{"compound": "Sc3GaB5Al3N12", "space_group": "P31m, trigonal", "method": "r2SCAN", "crystallographic density D_x [g/cc]": 3.716, "mean NN distance [Å]": 1.698, "a [Å]": 5.168, "unit-cell parameter c [Å]": 9.807, "average bond length from Ga to its 4 closest atoms [Å]": 1.993, "average bond length from B to its 4 closest atoms [Å]": 1.702}
{"compound": "A15 Nb3Al", "space_group": "Pm-3n", "method": "PBEsol", "density of states N(E) averaged over approximately E_F ± 0.4 eV [states/eV per atom]": 1.267}
{"compound": "vacancy-ordered double perovskite caesium hexachloroplumbate(IV)", "system": "(111) facet, 12.5-Å-thick slab", "method": "PET-OMAD-S+D3(BJ) (machine-learned potential)", "specific surface energy [J/m²]": 0.2}
{"compound": "ferroelectric lithium metatantalate", "system": "palladium at the lithium position (PdLi), 1 out of 8", "method": "rSCAN", "calculated maximum bandgap in the neighbourhood of the Fermi energy [eV]": 1.145, "calculated E_gap (HOMO-LUMO) [eV]": 0.000, "expt.": "undoped LiTaO3 (R3c): band gap 4.8 eV (powder, UV-vis diffuse reflectance)"}
{"compound": "Re2RuPtSi2", "space_group": "Pmn21, orthorhombic", "system": "neutral hydrogen at an interstitial site (H(i)), 24 atoms per supercell", "method": "vdW-DF2", "density of states N(E) averaged over approximately E_F ± 0.4 eV [states/eV per atom]": 0.548}
{"compound": "Mo3TeSe5", "system": "two-dimensional crystal", "method": "PBEsol", "formation energy [eV/atom]": -0.6}
{"compound": "InAlN2", "space_group": "P3m1", "system": "C substituting for N (site 5 of 6), 16.7% C", "method": "PBE+D3(BJ)", "remark": "doubtful", "total spin magnetic moment of the cell [Bohr magnetons]": 0.211, "maximum local spin moment [Bohr magnetons]": 0.099}
{"compound": "GeSc2Se2Te2", "space_group": "Imm2, orthorhombic", "system": "(100) facet, 11.2-Å-thick slab", "method": "PBEsol", "ionization potential (IP) [eV]": 4.6}
{"compound": "cristobalite-type boron arsenate", "system": "neutral vacancy on the boron sublattice (VB), 30 atoms per supercell", "method": "revPBE+D3(BJ)", "remark": "doubtful", "calculated maximum bandgap in the neighbourhood of the Fermi energy [eV]": 1.466}
{"compound": "Co2Pd", "space_group": "Immm, orthorhombic", "system": "(001) facet, 11.9-Å-thick slab", "method": "PBEsol", "mean NN distance [Å]": 2.468, "slab thickness between the outermost nuclei [Å]": 10.27, "shortest interatomic distance d_min [Å]": 2.456}
{"compound": "InGaN2", "space_group": "P-4m2", "system": "neutral Ga interstitial, 32-atom cell, from the pure elements", "method": "LDA", "remark": "doubtful: it includes the strain energy of another functional's geometry", "E_form [eV]": 5.0}
{"compound": "Ba2BiSbO4Cl2", "space_group": "Amm2, orthorhombic", "method": "PBEsol", "formation energy [eV/atom]": -2.2}
{"compound": "MgZnO2", "space_group": "P3m1", "system": "(11-20) surface, 9.9 Å film", "method": "HSE06@PBE", "conduction band minimum below the vacuum level [eV]": 3.5}
{"compound": "CaGaGeH", "space_group": "P3m1, trigonal", "system": "(11-20) facet, 6.2-Å-thick slab", "method": "LAK", "ionization potential (IP) [eV]": 4.2}
{"compound": "Sc4Co7Ge6", "space_group": "Im-3m, cubic", "system": "neutral vacancy on the germanium sublattice (VGe), relative to the pure elements, supercell of 34 atoms", "method": "PET-OMat-S (machine-learned potential)", "E_form [eV]": 2.9}
{"compound": "fluorite-type cobalt disilicide", "space_group": "Fm-3m, cubic", "system": "(110) facet, 7.5-Å-thick slab", "method": "PBE", "density of states N(E) averaged over approximately E_F ± 0.2 eV [states/eV per atom]": 0.641}
{"compound": "HfZr2N3", "space_group": "I4/mmm, tetragonal", "method": "PET-MAD-S 1.6 (machine-learned potential)", "bulk modulus [GPa]": 213}
{"compound": "ZnSnPAs", "space_group": "Pmm2", "system": "Si substituting for As, 25% Si", "method": "PBE", "calculated E_gap (HOMO-LUMO) [eV]": 0.000}
{"compound": "mercury gallium telluride", "space_group": "I-42m, tetragonal", "method": "r2SCAN", "elastic modulus C44 [GPa]": 17.93, "VRH Poisson's ratio": 0.282, "longitudinal sound speed in the polycrystalline material [km/s]": 2.951, "v_t (polycrystal) [km/s]": 1.625, "Debye temperature Θ_D from the average sound velocity [K]": 169.2}
{"compound": "ZrVSi4", "space_group": "F222, orthorhombic", "method": "SCAN", "calculated VBM–CBM gap [eV]": 0.0}
{"compound": "V2RuCoSi2", "space_group": "Pmn21", "method": "MACE-MPA-0 (machine-learned potential)", "formation energy [eV/atom]": -0.5}
{"compound": "gallium(III) phosphate", "space_group": "I-4, tetragonal", "system": "(100) facet, 7.5-Å-thick slab", "method": "HSE06@PBE", "ionization potential (IP) [eV]": 9.8}
{"compound": "luzonite-type InGa3N4", "method": "PBE", "mean atomic volume [Å³ per atom]": 13}
{"compound": "RuCu3Al8", "space_group": "C222, orthorhombic", "system": "lithium at the copper position (LiCu) (site 2 of 3), 1 out of 9", "method": "LDA", "a [Å]": 4.893, "b lattice parameter [Å]": 8.368, "unit-cell parameter c [Å]": 8.512, "mean distance between the dopant and its 10 nearest neighbours [Å]": 2.569, "volumetric strain based on volume per atom [%]": 0.525}
{"compound": "LiAgF2", "space_group": "Pmn21", "system": "(100) surface, 9.4 Å film", "method": "SCAN", "remark": "doubtful: it includes the strain energy of another functional's geometry", "specific surface energy [J/m²]": 0.4}
{"compound": "Hf2TiVO8", "space_group": "P1, triclinic", "system": "neutral vacancy on the oxygen sublattice (v(O)) (next to 2 Hf and 1 V), 36 atoms per supercell", "method": "r2SCAN", "total spin magnetic moment of the cell [Bohr magnetons]": 3, "maximum local spin moment [Bohr magnetons]": 1.092}
{"compound": "RbLuSe2", "space_group": "R-3m", "system": "Cs substituting for Rb, 1 in 7", "method": "PBE", "a [Å]": 4.169, "unit-cell parameter c [Å]": 24.12, "mean distance between the dopant and its 6 nearest neighbours [Å]": 3.490, "volumetric strain based on volume per atom [%]": 0.984}
{"compound": "Na2SiO3", "space_group": "Cmc21", "method": "PBE0", "calculated VBM–CBM gap [eV]": 6.3}
{"compound": "TaNbRu6", "space_group": "P4/mmm, tetragonal", "system": "neutral antisite niobium on the tantalum sublattice (NbTa), 32 atoms per supercell", "method": "PBEsol", "mean outward relaxation of the nearest neighbours around the defect [Å]": 0.000, "displacement d_max of the most displaced host atom [Å]": 0.001}
{"compound": "TaNbCo6", "space_group": "P4/mmm, tetragonal", "system": "titanium at the tantalum position (TiTa), 1 out of 4", "method": "PBE", "substitution energy E_sub [eV]": -0.1}
{"compound": "Cd3SSe2", "space_group": "P-3m1, trigonal", "system": "(10-10) facet, 13.6-Å-thick slab", "method": "optB88-vdW", "remark": "doubtful: it includes the strain energy of another functional's geometry", "specific surface energy [J/m²]": 0.8}
{"compound": "Li3AgCl3Br", "space_group": "I4mm, tetragonal", "system": "(100) facet, 12.9-Å-thick slab", "method": "HSE06@PBE", "ionization potential (IP) [eV]": 6.9}